First-principles data

Li2Ag [P6/mmm], on the lattice of Li2Pt
functional: WC
density of states within about 0.2 eV of the Fermi energy: 0.321 states/eV per atom
Fermi-surface average of v_F: 7.724 10⁵ m/s
Drude ħω_p (rms average over x, y and z): 6.973 eV
ab-plane unscreened plasma frequency: 6.992 eV
intraband plasma frequency ω_p (E ∥ c): 6.936 eV
orientation-averaged ρλ product: 9.031 10⁻¹⁶ Ω m²

Cd2HgS3 [I-4m2]
functional: PET-OMat-S+D3(BJ) (machine-learned potential)
wavenumber of the lowest-lying optical phonon at the Brillouin zone centre (negative if imaginary): 31.46 cm-1

Li4Nb3Ti [Im-3m], under biaxial strain of -3% in the (111) plane
functional: DFT-r2SCAN
wavenumber of the lowest-lying optical phonon at the Brillouin zone centre (negative if imaginary): 22.30 cm-1

GaAlSb2 [R3m], -1.5% uniaxial strain along [11-20]
functional: PBE0@PBE
calculated minimum direct band gap: 1.560 eV

Mo2Ga3 [P4/m]
functional: DFT-PBEsol
density of states within about 0.2 eV of the Fermi energy: 0.597 states/eV per atom

GaAlN2 [P3m1]
functional: DFT-PBE
G_Hill: 112.1 GPa
Young's modulus (Voigt–Reuss–Hill average): 279.4 GPa
elastic tensor component C11: 348.9 GPa
elastic tensor component C12: 119.8 GPa
elastic tensor component C13: 86.25 GPa

La2O2Sb2Se3S, sheet
functional: revPBE+D3(BJ)
remark: doubtful: the gap is so narrow that the bands may be crossed or inverted
calculated minimum direct band gap: 0.032 eV

NbMoS2Se2 [Pm]
functional: GFN1-xTB (tight binding)
wavenumber of the lowest-lying optical phonon at the Brillouin zone centre (negative if imaginary): 104.8 cm-1

Pb2Cs2Cl3I3 [Pmm2], under an applied pressure of 1 GPa
functional: PET-OMAD-S+D3(BJ) (machine-learned potential)
cell volume per atom: 38.4 Å^3/atom

La2ScAlO6 [P4/mmm]
functional: DFT-r2SCAN
conduction-band effective mass: 0.59 m_0

LiCrCO4 [Pnma]
functional: DFT-r2SCAN
net magnetization: 0.43 μ_B/atom

tetragonal AgI
functional: vdW-DF
cell volume per atom: 36.1 Å^3/atom
experimental value: AgI (P6mm): volume 34.45 Å³/atom (diffraction)

Ti2CO2 [I-4m2], under an applied pressure of 6 GPa
functional: DFT-PBEsol
calculated minimum direct band gap: 0.635 eV

InScAlN3 [P3m1]
functional: DFT-PBE
calculated band-gap energy: 1.66 eV

zinc-blende SiGe [F-43m]
functional: optB88-vdW
cell volume per atom: 22.2 Å^3/atom

SnTiZr2Te8 [P2/m], +2% axial strain in the [100] direction
functional: PBE+D3(BJ)
cell volume per atom: 29.1 Å^3/atom

Al8C3Sn3 [C2/m]
functional: PET-OMAD-S (machine-learned potential)
cell volume per atom: 17.5 Å^3/atom

ordered Ge2.5Si0.5N4 [R-3m], -1.2% axial strain in the [1-100] direction
functional: PET-OMAD-S+D3(BJ) (machine-learned potential)
cell volume per atom: 9.4 Å^3/atom

ZnCd3SSe3 [Cm], under biaxial strain of +3% in the (001) plane
functional: GLLB-SC
calculated minimum direct band gap: 1.428 eV

GaTh [Pnma], [001] axis strained by +1.5%, remaining dimensions unchanged
functional: DFT-r2SCAN
mean nearest-neighbor separation: 2.884 Å
smallest first-neighbour distance of thorium: 3.134 Å
maximum first-shell bond length around thorium: 3.326 Å

tetragonal YOCl [P4/nmm]
functional: DFT-PBE
calculated band-gap energy: 4.99 eV

NiGaO3 [R-3]
functional: PET-OMat-S (machine-learned potential)
remark: not the ground state
cell volume per atom: 9.9 Å^3/atom

Sn2In3Ag3 [Pmm2]
functional: DFT-PBE
density of states within about 0.2 eV of the Fermi energy: 0.366 states/eV per atom

Zr2Ta3C5 [I4/mmm]
functional: LAK
density of states within about 0.2 eV of the Fermi energy: 0.269 states/eV per atom